DFT results

- nitrogen (N) (Cmcm): B1WC computed smallest direct gap 9.215 eV [measured: N2 (Pa-3): optical gap 8.5 eV (film, 6 K, VUV absorption)]
- ordered PbGe<sub>0.5</sub>Sn<sub>0.5</sub> (Pmm2), under 4.5 GPa pressure: HSEsol computed band gap 0.00 eV
- ZnPt<sub>2</sub>Ag (I-4m2): hybrid DFT (HSE06) density of states within about 0.2 eV of the Fermi level 0.354 states/eV per atom, mean Fermi velocity 7.266 10⁵ m/s
- Pb2HgO2I2 (C2/m): DFT (r2SCAN) computed smallest direct gap 2.293 eV
- ordered Mg<sub>0.5</sub>Hg<sub>0.5</sub>S (I-42d): DFT (r2SCAN) hole mass (harmonic mean over directions) 0.571 m_e
- YLa<sub>3</sub>Se<sub>6</sub> (P3m1): MGGAC electron effective mass 0.76 m_e
- PdPt (Pmmn): vdW-DF-cx density of states within about 0.2 eV of the Fermi level 1.943 states/eV per atom, mean Fermi velocity 2.644 10⁵ m/s
- K2Au2Se3S (Amm2): DFT (PBEsol) lowest optical phonon at the zone centre (negative if imaginary) 19.98 cm⁻¹
- Sr6AgN (C2/m): DFT (PBEsol) density of states within about 0.2 eV of the Fermi level 0.797 states/eV per atom, shear modulus (Hill average) 9.80 GPa, Young's modulus (Hill average) 25.00 GPa, Poisson's ratio (Hill average) 0.275, longitudinal speed of sound in a polycrystal 2.997 km/s, transverse speed of sound in a polycrystal 1.670 km/s
- GaIn<sub>2</sub>Sc<sub>3</sub>N<sub>6</sub> (P-3m1): DFT (PBEsol) static dielectric constant 44.7
- AgPtIn<sub>2</sub> (P4/mmm): DFT (PBEsol) (remark: without LO-TO splitting) highest zone-center phonon 166 cm-1
- tantalum nitride (TaN) (P-62m): DFT (PBEsol) (remark: without LO-TO splitting) highest zone-center phonon 704 cm-1
- Ta2Zr2VN5 (P-6m2): DFT (r2SCAN) density 10.12 g/cm³, mean distance to the nearest neighbour 2.204 Å, lattice constant a 2.973 Å, lattice constant c 14.27 Å, mean distance from the Zr site to its 6 nearest neighbours 2.292 Å
- KRbS (Pnma): optB88-vdW (remark: doubtful: it includes the strain energy of another functional's geometry) formation energy -1.27 eV/atom
- calcium indium sulfide (CaIn<sub>2</sub>S<sub>4</sub>) (Cccm): DFT (r2SCAN) (remark: without LO-TO splitting) highest zone-center phonon 375 cm-1
- β-PbO2 (P42/mnm), +2.4% biaxial strain in the (100) plane, other dimensions held: vdW-DF3-opt1 computed band gap 0.00 eV [measured: unstrained PbO2 (β, P42/mnm): optical gap 1.7 eV]
- HfPdNiGa (F-43m): DFT (LDA) density of states within about 0.2 eV of the Fermi level 0.643 states/eV per atom, mean Fermi velocity 4.043 10⁵ m/s
- Be2SSe (I-42d): DFT (LDA) lowest optical phonon at the zone centre (negative if imaginary) 159.0 cm⁻¹
- PbHfSr<sub>4</sub>O<sub>8</sub> (P2/m): DFT (LDA) (remark: doubtful: it includes the strain energy of another functional's geometry) formation energy -2.94 eV/atom
- ScFe<sub>2</sub>CrN (P4/mmm): DFT (r2SCAN) formation energy -0.15 eV/atom
- CaBaPH (P6<sub>3</sub>mc): hybrid DFT (HSE06) computed band gap 2.44 eV
- Sn<sub>2</sub>Ca (P-3m1), uniaxial ε_[11-20] = +4.5%, ε<sub>⊥</sub> = 0: optPBE-vdW uniaxial stress, positive in tension 2.545 GPa
- AlZnPdRh (P4mm), uniaxial ε_[110] = +3%, ε<sub>⊥</sub> = 0: DFT (r2SCAN) lowest optical phonon at the zone centre (negative if imaginary) 106.9 cm⁻¹
- zinc silicate phase II: DFT (r2SCAN) lattice constant a 7.025 Å, lattice constant c 6.450 Å, density 4.650 g/cm³, mean distance to the nearest neighbour 1.732 Å [measured: a = 7.007, c = 6.464 Å (diffraction structure refinement); Zn2SiO4 (willemite, R-3): density 4 g/cm³]
- In2Al3As2Sb3 (R3m), -4.5% biaxial strain in the (0001) plane: hybrid DFT (HSE06) lowest optical phonon at the zone centre (negative if imaginary) 34.57 cm⁻¹
- CrNi4 (I4/m): hybrid DFT (HSE06) volume 10.4 Å³/atom
- zinc-blende HgSe (F-43m), -1% uniaxial strain along [111]: Stillinger-Weber (force field) energy relative to the unstrained cell 0.523 meV/atom, uniaxial stress, positive in tension -0.592 GPa
- HgCu<sub>2</sub>GeTe<sub>2</sub>SSe (Cm): PET-MAD-S 1.6 (machine-learned potential) bulk modulus 55 GPa
- GaNaSe<sub>2</sub> (I-42d): DFT (PBEsol) volume 26.1 Å³/atom
- Y4AsTe3 (Cmmm): hybrid DFT (HSE06) (remark: doubtful: it includes the strain energy of another functional's geometry) formation energy -1.64 eV/atom
- Al<sub>4</sub>CdAs<sub>4</sub>S (R3m): DFT (r2SCAN) lowest optical phonon at the zone centre (negative if imaginary) 41.74 cm⁻¹, mean lattice thermal conductivity at 300 K 20.33 W/(m K), lattice thermal conductivity across the c axis at 300 K 26.45 W/(m K), mean lattice thermal conductivity at 300 K with a single isotope of each element 20.59 W/(m K)
- Al<sub>6</sub>CuSi<sub>2</sub> (P-62m): rVV10 volume 16.1 Å³/atom